First-principles data

MACE-MPA-0 (machine-learned potential) predicts that rock salt ScSe (space group Fm3̄m) has a longitudinal speed of sound in a polycrystal of 4.944 km/s, a transverse speed of sound in a polycrystal of 2.755 km/s and an elastic Debye temperature of 334.6 K. MACE-MPA-0 (machine-learned potential) gives Co₄NbW (space group F4̄3m) a longitudinal speed of sound in a polycrystal of 5.548 km/s, a transverse speed of sound in a polycrystal of 2.733 km/s and an elastic Debye temperature of 395.1 K. MACE-MPA-0 (machine-learned potential) predicts that NiSi2 (space group Fm-3m) has a longitudinal speed of sound in a polycrystal of 6.983 km/s, a transverse speed of sound in a polycrystal of 3.250 km/s and an elastic Debye temperature of 458.0 K. SevenNet-l3i5 (machine-learned potential) gives LiPtSi (space group F4̄3m) a longitudinal speed of sound in a polycrystal of 3.911 km/s, a transverse speed of sound in a polycrystal of 1.194 km/s and an elastic Debye temperature of 161.8 K. MACE-MPA-0 (machine-learned potential) predicts that half-Heusler ScAuSn (space group F-43m) has a longitudinal speed of sound in a polycrystal of 3.868 km/s, a transverse speed of sound in a polycrystal of 2.009 km/s and an elastic Debye temperature of 234.6 K. Experiment gives Ge (Fd-3m) at ambient pressure a longitudinal speed of sound of 5.41 km/s and a transverse speed of sound of 3.26 km/s. Experiment gives Ge (diamond structure, Fd-3m) at ambient pressure a Debye temperature of 370 K (approximate value). PBE+rVV10L gives diamond-cubic Ge (space group Fd-3m) (at 1.5 GPa) a longitudinal speed of sound in a polycrystal of 4.977 km/s, a transverse speed of sound in a polycrystal of 2.934 km/s and an elastic Debye temperature of 338.5 K. MACE-MPA-0 (machine-learned potential) predicts that L12 Zn₃Ti (space group Pm3̄m) has a longitudinal speed of sound in a polycrystal of 5.485 km/s, a transverse speed of sound in a polycrystal of 3.060 km/s and an elastic Debye temperature of 409.7 K. PET-MAD-S 1.6 (machine-learned potential) gives ordered In₀.₅Al₀.₂₅Ga₀.₂₅As₀.₇₅Sb₀.₂₅ (space group Amm2) (Amm2 order with 100% unlike pairs) a longitudinal speed of sound in a polycrystal of 4.291 km/s, a transverse speed of sound in a polycrystal of 2.391 km/s and an elastic Debye temperature of 264.1 K. EAM (force field) gives Cu3Au-type Pt₃Ni a longitudinal speed of sound in a polycrystal of 4.348 km/s, a transverse speed of sound in a polycrystal of 1.963 km/s and an elastic Debye temperature of 274.2 K. PET-MAD-S 1.6 (machine-learned potential) predicts that antiperovskite InSc₃C has a longitudinal speed of sound in a polycrystal of 6.666 km/s, a transverse speed of sound in a polycrystal of 4.193 km/s and an elastic Debye temperature of 517.6 K. MACE-MPA-0 (machine-learned potential) predicts that HgCu₂Zr (space group Fm3̄m) has a longitudinal speed of sound in a polycrystal of 4.189 km/s, a transverse speed of sound in a polycrystal of 2.146 km/s and an elastic Debye temperature of 280.9 K. PET-OMat-S (machine-learned potential) predicts that L12 Ag3Mg (space group Pm-3m) has a longitudinal speed of sound in a polycrystal of 3.688 km/s, a transverse speed of sound in a polycrystal of 1.797 km/s and an elastic Debye temperature of 229.6 K. GGA-PBEsol gives SiGe (space group F-43m) (on the lattice of SiSn) a longitudinal speed of sound in a polycrystal of 4.743 km/s, a transverse speed of sound in a polycrystal of 3.493 km/s and an elastic Debye temperature of 373.8 K. MACE-MPA-0 (machine-learned potential) gives RbNbF3 (space group Pm-3m) a longitudinal speed of sound in a polycrystal of 4.518 km/s, a transverse speed of sound in a polycrystal of 1.840 km/s and an elastic Debye temperature of 237.2 K. Measurements on ScN (Fm-3m) find a Debye temperature of 721 K. PET-MAD-S 1.6 (machine-learned potential) predicts that rock salt ScN has a longitudinal speed of sound in a polycrystal of 9.934 km/s, a transverse speed of sound in a polycrystal of 6.263 km/s and an elastic Debye temperature of 916.5 K. r²SCAN+SOC predicts that half-Heusler NbRuSb (space group F-43m) has a longitudinal speed of sound in a polycrystal of 5.575 km/s, a transverse speed of sound in a polycrystal of 2.854 km/s and an elastic Debye temperature of 353.6 K. PET-OMat-S (machine-learned potential) gives TiRu (space group Pm-3m) (on the lattice of ZrRu) a longitudinal speed of sound in a polycrystal of 4.932 km/s, a transverse speed of sound in a polycrystal of 2.968 km/s and an elastic Debye temperature of 376.4 K. GGA-PBEsol gives InLi (space group Pm3̄m) a longitudinal speed of sound in a polycrystal of 3.521 km/s, a transverse speed of sound in a polycrystal of 2.076 km/s and an elastic Debye temperature of 257.6 K. SevenNet-l3i5 (machine-learned potential) predicts that CdFe₅O₈ (space group F4̄3m) has a longitudinal speed of sound in a polycrystal of 6.244 km/s, a transverse speed of sound in a polycrystal of 2.807 km/s and an elastic Debye temperature of 412.5 K. Experimentally, LaSn3 (Pm-3m) has a Debye temperature of 205 K (calorimetric, experimental value quoted from Bucher et al.). PET-OMat-S (machine-learned potential) gives L12 LaSn3 (space group Pm-3m) a longitudinal speed of sound in a polycrystal of 3.567 km/s, a transverse speed of sound in a polycrystal of 2.033 km/s and an elastic Debye temperature of 221.7 K. MACE-MPA-0 (machine-learned potential) predicts that AlTa₄Te₄Se₄ (space group F4̄3m) has a longitudinal speed of sound in a polycrystal of 3.583 km/s, a transverse speed of sound in a polycrystal of 1.893 km/s and an elastic Debye temperature of 213.4 K. When Fe (Im-3m) is measured, the longitudinal speed of sound is 6.064 km/s (298 K) and the transverse speed of sound is 3.23 km/s (293 K, isotropic solid). When Fe (α, Im-3m) is measured, the Debye temperature is 470 K (bulk). MACE-MPA-0 (machine-learned potential) gives Fe (space group Fm-3m) a longitudinal speed of sound in a polycrystal of 4.273 km/s, a transverse speed of sound in a polycrystal of 2.898 km/s and an elastic Debye temperature of 432.5 K. MACE-MPA-0 (machine-learned potential) predicts that Heusler TaRu2Al (space group Fm-3m) has a longitudinal speed of sound in a polycrystal of 6.509 km/s, a transverse speed of sound in a polycrystal of 3.548 km/s and an elastic Debye temperature of 480.3 K. Experimentally, GaAs (F-43m) has a longitudinal speed of sound of 5.2 km/s (293 K) and a transverse speed of sound of 3.35 km/s (single crystal, 300 K, piezoelectrically active shear mode). Experimentally, GaAs (zinc blende, F-43m) has a Debye temperature of 360 K (calorimetric). DFT-LDA predicts that WZ GaAs has a longitudinal speed of sound in a polycrystal of 4.972 km/s, a transverse speed of sound in a polycrystal of 2.895 km/s and an elastic Debye temperature of 340.2 K.